- tetragonal TlAsO4 in I-4: DFT-LDA (remark: doubtful: it relaxed to a cell whose proportions differ from the given one's by over 8%; without LO-TO splitting) highest phonon wavenumber at q = 0 (without LO–TO splitting) 760 cm⁻¹
- rhombohedral SrMgS2 in R-3m, +1% uniaxial strain along [11-20]: DFT (PBE) (remark: without LO-TO splitting) highest phonon wavenumber at q = 0 (without LO–TO splitting) 270 cm⁻¹
- CoGe in Pm-3m: r2SCAN meta-GGA (remark: without LO-TO splitting) highest phonon wavenumber at q = 0 (without LO–TO splitting) 175 cm⁻¹
- GaAlSb2 in P-4m2: PBEsol+D3(BJ) (remark: without LO-TO splitting) highest phonon wavenumber at q = 0 (without LO–TO splitting) 341 cm⁻¹
- InAl2AsSb2 in Cm: MACE-MPA-0 (machine-learned potential) (remark: without LO-TO splitting) highest phonon wavenumber at q = 0 (without LO–TO splitting) 313 cm⁻¹
- gamma-InSe in R3m: PET-MAD-S 1.6+D3(BJ) (machine-learned potential) (remark: without LO-TO splitting) highest phonon wavenumber at q = 0 (without LO–TO splitting) 233 cm⁻¹ [lab value: highest zone-centre phonon = 227 cm⁻¹ (gamma (layered), Raman)]
- CsSnI2Br perovskite in P4/mmm, -1.5% uniaxial strain along [100]: DFT (PBEsol) (remark: without LO-TO splitting) highest phonon wavenumber at q = 0 (without LO–TO splitting) 72 cm⁻¹
- tetragonal ScAg2 in I4/mmm, +0.5% uniaxial strain along [110]: PET-OMat-S (machine-learned potential) (remark: without LO-TO splitting) highest phonon wavenumber at q = 0 (without LO–TO splitting) 203 cm⁻¹
- trigonal ordered Cd0.5Zn0.5Se in P3m1, +1% biaxial strain in the (0001) plane, other dimensions held: DFT (PBEsol) (remark: without LO-TO splitting) highest phonon wavenumber at q = 0 (without LO–TO splitting) 205 cm⁻¹
- Ag3Zn3SnGe in Pm: MACE-MPA-0 (machine-learned potential) (remark: without LO-TO splitting) highest phonon wavenumber at q = 0 (without LO–TO splitting) 147 cm⁻¹
- trigonal ordered Mg0.5Cd0.5Se in P3m1, on the lattice of MgCdS2: PET-MAD-S 1.6 (machine-learned potential) (remark: without LO-TO splitting) highest phonon wavenumber at q = 0 (without LO–TO splitting) 336 cm⁻¹
- tetragonal CdIn2Se4 in P-42m, -1.2% uniaxial strain along [100]: DFT (PBEsol) (remark: without LO-TO splitting) highest phonon wavenumber at q = 0 (without LO–TO splitting) 211 cm⁻¹
- trigonal Sn2Ge3Pb3 in P3m1: MACE-MPA-0 (machine-learned potential) (remark: without LO-TO splitting) highest phonon wavenumber at q = 0 (without LO–TO splitting) 198 cm⁻¹
- trigonal SnAl2 in P-3m1: PBE+D3(BJ) (remark: without LO-TO splitting) highest phonon wavenumber at q = 0 (without LO–TO splitting) 293 cm⁻¹
- TiS in P63/mmc, +0.75% biaxial strain in the (0001) plane: DFT (PBE) (remark: without LO-TO splitting) highest phonon wavenumber at q = 0 (without LO–TO splitting) 341 cm⁻¹
- orthorhombic ordered Sn0.125Si0.875 in Amm2, +2% biaxial strain in the (001) plane, other dimensions held: CHGNet 0.3.0 (machine-learned potential) (remark: without LO-TO splitting) highest phonon wavenumber at q = 0 (without LO–TO splitting) 360 cm⁻¹
- tetragonal ordered In0.5Al0.5P in P-4m2: DFT (PBE) (remark: without LO-TO splitting) highest phonon wavenumber at q = 0 (without LO–TO splitting) 399 cm⁻¹
- LiBS2 in R3m: PBE+D3(BJ) (remark: without LO-TO splitting) highest phonon wavenumber at q = 0 (without LO–TO splitting) 936 cm⁻¹
- trigonal InGa5P6 in P3m1: DFT (PBEsol) (remark: without LO-TO splitting) highest phonon wavenumber at q = 0 (without LO–TO splitting) 384 cm⁻¹
- tetragonal ScNO4 in I4_1/amd: MACE-MPA-0 (machine-learned potential) (remark: without LO-TO splitting) highest phonon wavenumber at q = 0 (without LO–TO splitting) 836 cm⁻¹
- tetragonal Ni2PCl in P-4m2, +2% biaxial strain in the (001) plane: MACE-MPA-0 (machine-learned potential) (remark: without LO-TO splitting) highest phonon wavenumber at q = 0 (without LO–TO splitting) 358 cm⁻¹
- SrMg2N2 in P-3m1: DFT (PBE) (remark: without LO-TO splitting) highest phonon wavenumber at q = 0 (without LO–TO splitting) 476 cm⁻¹
- Cu2WS4, sheet: r2SCAN meta-GGA (remark: without LO-TO splitting) highest phonon wavenumber at q = 0 (without LO–TO splitting) 459 cm⁻¹
- hexagonal CSiO4 in P-6m2: DFT-LDA (remark: without LO-TO splitting) highest phonon wavenumber at q = 0 (without LO–TO splitting) 1363 cm⁻¹